1. rhombohedral Sn2S3Se (R-3m), Bi_Se, 1 in 4: PBEsol+D3(BJ) theoretical HOMO-LUMO energy gap ΔEHL 0.000 eV
2. CaF2 (Pnma), Bi substituting for Ca, 1 in 8: DFT-PBE total spin moment per cell 1 μ_B, maximum local spin moment 0.455 μ_B
3. GaAl2N3 (P3m1), neutral N vacancy (next to 1 Al and 3 Ga), 24-atom cell: PBE0 theoretical maximum gap around the Fermi energy 2.040 eV, theoretical HOMO-LUMO energy gap ΔEHL 0.000 eV; vs experiment: GaAl2N3 (alloy, P63mc): band gap = 4.87 eV (film, optical transmittance and reflectance)
4. monoclinic Ag9In2Sn (P2/m), V_Ag^{×} (site 2 of 4), 24-atom cell: DFT-r2SCAN average DOS within approximately ±0.4 eV of the Fermi level 0.303 states/eV per atom
5. rhombohedral Ga3Al5P4Sb4 (R3m), V_Ga^{×} (site 2 of 3), 48-atom cell: DFT (LDA) (remark: doubtful) total spin moment per cell 0.443 μ_B, maximum local spin moment 0.112 μ_B
6. trigonal Mo2SeTe3 (P-3m1): rev-vdW-DF2 unit-cell edge length a 3.476 Å, lattice constant c 27.66 Å
7. tetragonal Ba2SnO4 (I4/mmm): HSE06@PBE theoretical bandgap 3.97 eV
8. tetragonal NbZrCN (110) (P4/mmm), 9.0 Å film: DFT-r2SCAN (remark: doubtful: it includes the strain energy of another functional's geometry) surface energy σ 1.44 J m⁻²
9. trigonal TiWAlC (P-3m1), C_i^{×}, 32-atom cell: DFT-PBE average DOS within approximately ±0.4 eV of the Fermi level 0.374 states/eV per atom
10. GaS, neutral Ga-on-S antisite in a sheet, 36-atom cell: DFT-PBE (remark: doubtful) workfunction 5.02 eV
11. orthorhombic In2Ga2AlN5 (Imm2), C_N (next to 2 Al and 2 In), 20% C: PBE+D3(BJ) theoretical maximum gap around the Fermi energy 0.585 eV, theoretical HOMO-LUMO energy gap ΔEHL 0.000 eV
12. tetragonal LaFeSi (P4/nmm): DFT-PBE (remark: doubtful) average DOS within approximately ±0.4 eV of the Fermi level 0.821 states/eV per atom
13. hexagonal TaNb2CN2 (P-6m2), V_Nb^{×}, under +1.5% of biaxial strain in the (0001) plane (on the ordered crystal's own axes), 24-atom cell: optB88-vdW average DOS within approximately ±0.4 eV of the Fermi level 0.332 states/eV per atom
14. rhombohedral Lu6AlGaO12 (R-3): DFT-r2SCAN V/N 12.5 Å3/atom
15. monoclinic Bi2TaSbO8 (Cm): DFT-PBEsol theoretical bandgap 2.55 eV
16. trigonal Al5InN6 (10-10) (P31m), 14.4 Å film: HSE06@PBE valence band maximum below the vacuum level 6.91 eV